At the SevenNet-0 (machine-learned potential) level, In$_6$P$_5$As [C222, No. 21] (remark: without LO-TO splitting) shows a highest zone-center phonon of 321 cm-1.
At the PBEsol level, strontium titanium tin oxide (Sr$_2$TiSnO$_6$) [P4/mmm, No. 123] (P4/mmm ordered phase, 67% dissimilar pairs) shows a volume of 12.6 Å³/atom.
At the PBEsol level, SnGeTe2 [R-3m] (-0.8% biaxial strain in the (0001) plane) shows an energy relative to the unstrained cell of 0.998 meV/atom and a mean in-plane stress, positive in tension of -0.642 GPa.
According to PBEsol, BaCaVO4 [I4mm] (-3% biaxial strain in the (100) plane) (remark: doubtful) has an energy relative to the unstrained cell of 18.99 meV/atom.
According to HSE06, a freestanding sheet of cadmium nickel bromide (CdNi$_2$Br$_6$) (uniaxial strain ε$_{yy}$ = +2%, y in-plane and ⊥ shortest lattice vector) has a magnetic moment of 0.44 μB/atom.
At the r2SCAN level, hafnium titanium nitride (Hf$_3$Ti$_4$N$_7$) [Immm, No. 71] (+3.6% shear, axes [100] and [010]) shows a density of states within about 0.4 eV of the Fermi level of 0.368 states/eV per atom, an energy relative to the unstrained cell of 6.747 meV/atom and a shear stress of 5.694 GPa.
At the PBEsol level, a freestanding sheet of Ga$_2$SeS shows a mean in-plane Young's modulus of the sheet of 75.78 N/m.
At the r2SCAN level, lanthanum yttrium aluminum oxide (LaYAl$_2$O$_6$) [R32, No. 155] (+1.5% biaxial strain in (10$\bar{1}$0), no Poisson relaxation) (remark: doubtful: the cells may differ in a second way, such as a distortion that only some of them made, so their differences needn't come from the stated change) shows an energy relative to the unstrained cell of 5.850 meV/atom and a mean in-plane stress, positive in tension of 6.539 GPa.
At the PBEsol level, intermetallic WMoCo$_6$ [P$\bar{6}$m2, No. 187] (pressurized to 10 GPa) shows a density of states within about 0.2 eV of the Fermi level of 0.837 states/eV per atom, a spin polarisation near the Fermi level of -0.96 % and a largest spin moment on one atom of 0.240 μB.
In the lab, Si3N4 (P63/m) at ambient pressure shows a highest zone-centre phonon of 1047 cm⁻¹ (Raman). At the PBEsol level, willemite-II Si3N4 [I-43d] (at 4 GPa) (remark: without LO-TO splitting) shows a highest zone-center phonon of 940 cm-1.
According to PBEsol, intermetallic Fe$_3$CoMn$_3$ [Cm, No. 8] (-0.5% isotropic strain within the (100) plane) (remark: doubtful) has a longest distance from Mn to its first shell of neighbours of 2.443 Å and a strain normal to the (100) plane of 0.495 %.
At the PBEsol level, KNaF2 [R-3m] (+4.5% shear strain between [11-20] and [0001]) (remark: without LO-TO splitting) shows a highest zone-center phonon of 287 cm-1.
According to MACE-MPA-0 (machine-learned potential), vanadium tungsten oxide (VWO$_5$) [Pmn2$_1$, No. 31] (+2.4% isotropic strain within the (001) plane) has a volume of 14.0 Å³/atom.
According to optB88-vdW, lutetium gold germanide (LuAuGe) [P6$_3$mc, No. 186] (-0.5% uniaxial deformation along [0001]) has a theoretical band gap of 0.00 eV.
At the PBE level, intermetallic SrAg$_2$ [Imma, No. 74] (+1% isotropic strain within the (001) plane) shows a longest distance from Sr to its first shell of neighbours of 4.239 Å and a strain normal to the (001) plane of -0.911 %.
According to PBE, zirconium hafnium oxide (ZrHfO$_4$) [P$\bar{4}$m2, No. 115] (pressurized to 6 GPa) (remark: without LO-TO splitting) has a highest zone-center phonon of 659 cm-1.
According to PBEsol, intermetallic TiW [Cmmm, No. 65] has a longest distance from Ti to its first shell of neighbours of 2.752 Å.
At the CHGNet 0.3.0 (machine-learned potential) level, HfO2 [Pca21] (+1.5% biaxial strain in the (001) plane) shows an energy relative to the unstrained cell of 4.632 meV/atom and a mean in-plane stress, positive in tension of 4.162 GPa.
Experimentally, SrTiO3 (Pm-3m) has a Poisson's ratio of 0.226 (perovskite, 298 K, Hill average of single-crystal elastic constants, ultrasonic pulse), a longitudinal speed of sound of 8.03 km/s (perovskite, isotropic aggregate), a transverse speed of sound of 4.778 km/s (perovskite, cubic, 298 K, Hill average of single-crystal constants, ultrasonic pulse) and a Debye temperature of 689.6 K (perovskite, 298 K, from elastic constants, from room-temperature elastic constants). According to PBEsol, cubic SrTiO$_3$ has a Poisson's ratio (Hill average) of 0.238, a longitudinal speed of sound in a polycrystal of 8.141 km/s, a transverse speed of sound in a polycrystal of 4.773 km/s and an elastic Debye temperature of 691.4 K.
According to MACE-MPA-0 (machine-learned potential), Si$_6$O [P$\bar{3}$1m, No. 162] (remark: doubtful: it includes the strain energy of another functional's geometry) has a formation energy of 0.31 eV/atom.
At the PET-MAD-S 1.6 (machine-learned potential) level, potassium tantalum bismuth oxide (K$_2$TaBiO$_6$) [P4/mmm, No. 123] shows a volume of 13.7 Å³/atom.
At the PBE level, Nb$_2$AlC MAX phase [P6$_3$/mmc, No. 194] shows a volume of 14.7 Å³/atom.
At the MACE-MPA-0 (machine-learned potential) level, palladium chromium ruthenium phosphide (PdCr$_2$RuP$_4$) [P$\bar{3}$m1, No. 164] (-1.2% isotropic strain within the (0001) plane) shows an energy relative to the unstrained cell of 2.667 meV/atom and a mean in-plane stress, positive in tension of -2.668 GPa.
According to rSCAN, KNbO3 [Amm2] (+0.75% shear strain between [100] and [010]) has an energy relative to the unstrained cell of 0.095 meV/atom and a shear stress of 0.717 GPa.
According to MACE-MPA-0 (machine-learned potential), TiTaSi [Ima2] has a lowest optical phonon at the zone centre (negative if imaginary) of 87.06 cm⁻¹.
According to PET-OMAD-S (machine-learned potential), hexagonal La2O3 [P-3m1] (+3% biaxial strain in the (0001) plane, other dimensions held) (remark: doubtful: it relaxed to a cell whose proportions differ from the given one's by over 8%) has an energy relative to the unstrained cell of 28.80 meV/atom and a mean in-plane stress, positive in tension of 7.802 GPa.
At the MACE-MPA-0 (machine-learned potential) level, B$_2$AlN$_3$ [Cm, No. 8] shows a formation energy of -0.98 eV/atom.
At the GLLB-SC level, Zr$_2$GeSiO$_8$ [I$\bar{4}$, No. 82] shows an electron effective mass of 1.53 m_e.
Experimentally, unstrained Ga0.2In0.8P (alloy, F-43m) has a band gap of 1.54 eV (single crystal, 300 K, direct, absorption). At the LAK level, indium gallium phosphide (In$_4$GaP$_5$) [Imm2, No. 44] (under uniaxial strain of -3.6% in the [001] direction, other dimensions fixed) shows a theoretical smallest direct gap of 1.826 eV.
According to optB86b-vdW, Ta$_3$Ge$_4$Si$_2$ [C2, No. 5] (+0.75% shear, axes [010] and [001]) has a density of states within about 0.2 eV of the Fermi level of 0.385 states/eV per atom.
According to AM05, strontium aluminum silicide (SrAl$_2$Si$_2$) [P$\bar{3}$m1, No. 164] has a volume of 22.1 Å³/atom.
At the PW91 level, intermetallic Ni$_4$FePt$_3$ [I4/mmm, No. 139] shows a density of states at the Fermi level of 1.143 states/eV per atom and a largest spin moment on one atom of 3.117 μB.